Compound	Space group	Case	Method	Remark	Result	experimental value
NaNb8O14	Pbam	-	DFT (r2SCAN)	-	D_calc 5.84 g/cm^3; energy above the convex hull of competing phases 24 meV/atom; E_coh per atom 6.66 eV/atom; density of states at the Fermi level 0.17 per eV per atom	-
Ga7In8CoSb16	#121	-	hybrid DFT (HSE06)	-	computed E_gap 0.0 eV	-
Ga35NiN36	#156	-	DFT (r2SCAN)	-	magnetization M 0.0 μ_B/atom	-
Al31S	#99	NSP calculation	DFT (r2SCAN)	-	D_calc 2.81 g/cm^3; E_coh per atom 3.55 eV/atom; density of states at the Fermi level 0.362 per eV per atom	-
Ga16ZnPb7Te16Se16	#1	-	HSEsol	-	computed E_gap 1.8 eV	-
Al3Mg9Sr(010) surface	#12	-	DFT (r2SCAN)	on the SrMgAl side of (010), next to Mg and Sr	r2SCAN E_act for H2_ads dissociation 0.54 eV; activation barrier Ea for dissociative adsorption of H2(g) calculated with the r2SCAN functional 0.452 eV; final-state energy for H2 dissociation onto adjacent sites (r2SCAN) -0.69 eV; H2 dissociation TS energy (r2SCAN) 0.45 eV	-
Zn4CaTe5	#156	-	r2SCAN+rVV10	-	volume per atom 31 Å³ per atom	-
C6H7NBrCl	#29	-	r2SCAN+rVV10	-	volume per atom 11 Å³ per atom	volume 11.94 Å³/atom (200 K, diffraction)
W12RhAl7O48	#1	-	DFT (r2SCAN)	-	formation energy -2.5 eV/atom	-
Ti4GeSi7	#24	-	DFT (r2SCAN)	-	G-modulus 119 GPa; Young modulus 281 GPa	-
NiNbAs	#62	-	DFT (PBEsol)	-	formation energy -0.6 eV/atom	-
CuHf2N(10-12) surface	#194	-	DFT (r2SCAN)	-	work function 3.4 eV	-
AuSi15C16(20-1) surface	#8	-	DFT (r2SCAN)	may be polar	surface energy 2.7 J m⁻²	-
Al15C8SbS8	#5	-	HSEsol	-	formation energy -0.5 eV/atom	-
Sc2MgCu3	P-3m1	-	DFT (r2SCAN)	-	formation energy -0.2 eV/atom	-
La3Ni2Cu3	Cmcm	interstitial P	DFT (r2SCAN)	with one Cu atom pushed out of its site, with the framework broken	binding energy of an extra phosphorus atom to the host lattice 2.16 eV	-
Nb12MnBi3O36	#1	-	DFT (r2SCAN)	-	formation energy -2.6 eV/atom	-
In15Ge16ReTe48	#5	-	r2SCAN+rVV10	the magnetic order is undecided	largest local moment 1.30 μ_B; saturation magnetisation μ_0M_s 0.01 T; energy advantage of parallel spin alignment over the best alternative arrangement 0.0 meV per magnetic atom	-
NiLi2O3	#12	-	DFT (r2SCAN)	-	volume per atom 8 Å³ per atom	-
Te2O5	#4	-	HSE06+D3	-	magnetization M 0.0 μ_B/atom	-
Y3Cu3Sb4	I-43d	(321) surface	r2SCAN+rVV10	may be polar	surface energy 1.3 J m⁻²	-
Al2Mg2Po5	#164	-	hybrid DFT (HSE06)	-	computed E_gap 0.2 eV	-
AgInSe2O8	#12	-	r2SCANh	-	volume per atom 15 Å³ per atom	-
La8Sc7InO24	P-1	-	hybrid DFT (HSE06)	-	volume per atom 13 Å³ per atom	-